Computed values

rVV10 predicts that C<sub>8</sub>H<sub>12</sub>S<sub>4</sub> (No. 2) has a volume of 10.9 Å³ per atom.
GGA-PBEsol predicts that Mo<sub>4</sub>Re intermetallic (No. 87) has a volume of 15.2 Å³ per atom.
MACE-MPA-0 (machine-learned potential) predicts that the zirconium germanide Zr<sub>3</sub>Ge<sub>4</sub> (No. 63) has a volume of 18.8 Å³ per atom.
HSEsol+SOC predicts that CeNi intermetallic (No. 221) has a volume of 18.6 Å³ per atom.
MACE-MPA-0 (machine-learned potential) predicts that the barium lithium oxide BaLi<sub>2</sub>O<sub>2</sub> (No. 141) has a volume of 16.3 Å³ per atom.
GGA-PBEsol gives the yttrium indium nitride Y<sub>3</sub>InN<sub>2</sub> (No. 194) (16 GPa) a volume of 16.4 Å³ per atom.
In experiments on LiAlO2 (P41212), the volume is 10.43 Å³/atom (345 K, diffraction). MACE-MPA-0 (machine-learned potential) gives lithium metaaluminate (No. 39) a volume of 10.6 Å³ per atom.
r²SCAN gives MnGaSn intermetallic (No. 139) (alternating spin-up and spin-down (100) planes) a volume of 18.9 Å³ per atom.
EAM (force field) predicts that Co2NiCu4 (P1) has a volume of 11.5 Å³ per atom.
GGA-PBEsol gives LiH<sub>3</sub>N<sub>3</sub>C<sub>3</sub>Se<sub>3</sub>Cl (No. 160) a volume of 17.9 Å³ per atom.
In experiments on KInSe2 (C2/c), the volume is 31.17 Å³/atom (diffraction). r²SCAN gives the potassium indium selenide KInSe<sub>2</sub> (No. 122) a volume of 32.7 Å³ per atom.
vdW-DF3-opt2 gives the yttrium nickel sulfide Y<sub>5</sub>NiS<sub>4</sub> (No. 87) a volume of 20.9 Å³ per atom.
In experiments on C20H8S2 (P21/c), the volume is 10.75 Å³/atom (173 K, diffraction). SevenNet-0+D3(BJ) (machine-learned potential) predicts that C20H8S2 (P21/c) has a volume of 10.1 Å³ per atom.
DFT-LDA predicts that MgPtGa intermetallic (No. 107) has a volume of 15.3 Å³ per atom.
r²SCAN predicts that Ti2PtNiSi2 (R3m) has a volume of 15.6 Å³ per atom.
GGA-PBEsol predicts that LiEuTeF (No. 129) has a volume of 20.7 Å³ per atom.
GGA-PBEsol predicts that MnCuZn<sub>6</sub> intermetallic (No. 123) (+3% biaxial strain parallel to (001)) has a volume of 13.4 Å³ per atom.
r²SCAN gives the zirconium tantalum boride ZrTa<sub>5</sub>B<sub>6</sub> (No. 12) a volume of 12.4 Å³ per atom.
HSE gives Cs<sub>3</sub>H<sub>2</sub>F (No. 63) a volume of 30.7 Å³ per atom.
r²SCAN gives SrScAlSe4 (P4/nbm) a volume of 28.8 Å³ per atom.
HSE predicts that Ag<sub>5</sub>CoSn<sub>2</sub> intermetallic (No. 160) (remark: doubtful) has a volume of 18.6 Å³ per atom.
In the lab, In (I4/mmm) shows a volume of 26.02 Å³/atom (diffraction). GGA-PBEsol predicts that face-centered tetragonal indium metal has a volume of 25.6 Å³ per atom.
GGA-PBEsol predicts that SrIn2CdCl6 (R3) has a volume of 29.6 Å³ per atom.
GGA-PBEsol predicts that Ca2H3Br (P-3m1) has a volume of 14.4 Å³ per atom.